Calculated properties

GGA-PBEsol run on LaCu5F8 in I-4m2 finished: formation energy per atom = -1.77 eV atom⁻¹
GGA-PBEsol run on Heusler TiPd2In finished: softest optical mode frequency at q = 0 (negative if unstable) = 86.70 cm^-1
r²SCAN run on wurtzite aluminum antimonide in P63mc, hexagonal finished: energy relative to zinc blende = 8.08 meV atom⁻¹
PET-MAD-S 1.6+D3(BJ) (machine-learned potential) run on antifluorite dipotassium oxide finished: mean atomic volume = 20.9 A^3/atom; vs experimental value: volume 22.22 Å³/atom (diffraction)
BEEF-vdW run on Cd3 Mg1 Se1 Te3 in Amm2, orthorhombic finished: effective mass of electrons = 0.08 m_e
GAM run on La3SbBiAs in C2/c finished: mean atomic volume = 35.7 A^3/atom
HSE run on Cd1 Pb2 Se3 in C2/m, monoclinic finished: theoretical E_g = 0.79 eV
rigid-ion Morse (force field) run on anatase-type tin dioxide finished: mean atomic volume = 13.2 A^3/atom; vs experimental value: SnO2 (P42/mnm): volume 11.97 Å³/atom (diffraction)
PET-OMat-S+D3(BJ) (machine-learned potential) run on delafossite copper gallium oxide in R-3m, rhombohedral finished: softest optical mode frequency at q = 0 (negative if unstable) = 124.0 cm^-1
GGA-PBEsol run on Cl6 Cs2 K1 Rh1 in Fm-3m, cubic finished: incompressibility = 22 GPa
MACE-MPA-0 (machine-learned potential) run on MnFe2ZnN in P4/mmm finished: softest optical mode frequency at q = 0 (negative if unstable) = 121.6 cm^-1
GGA-PBEsol run on S1 Sc4 Se3 in Pm-3m, cubic finished: polycrystalline longitudinal sound velocity = 5.654 km s⁻¹, polycrystalline shear wave velocity = 3.070 km s⁻¹, Debye temperature derived from elastic moduli = 382.0 K
PET-OMat-S (machine-learned potential) run on Y10PN in P2/m, +3% biaxial strain in the (001) plane, other dimensions held finished: energy difference ΔE with respect to the unstrained lattice = 17.90 meV atom⁻¹, average in-plane stress (tensile positive) = 3.160 GPa
Stillinger-Weber (force field) run on Cd1 S3 Te2 Zn4 in R3m, rhombohedral, -0.75% (11-20) biaxial strain (remark: without LO-TO splitting) finished: top zone-centre optical mode = 444 cm^-1
r²SCAN run on Ga3 Ir2 Ti3 in P-62m, hexagonal (remark: doubtful) finished: 300 K lattice-scattering resistivity in the basal plane = 112.4 micro-ohm cm, ρ_ph(300 K) along c = 62.07 micro-ohm cm, electron-phonon coupling constant λ = 0.325, electron mean free path λ (300 K) = 4.815 nm
HSE run on Au1 Pd2 V1 in P4/mmm, tetragonal, -0.75% [100] uniaxial strain finished: theoretical E_g = 0.00 eV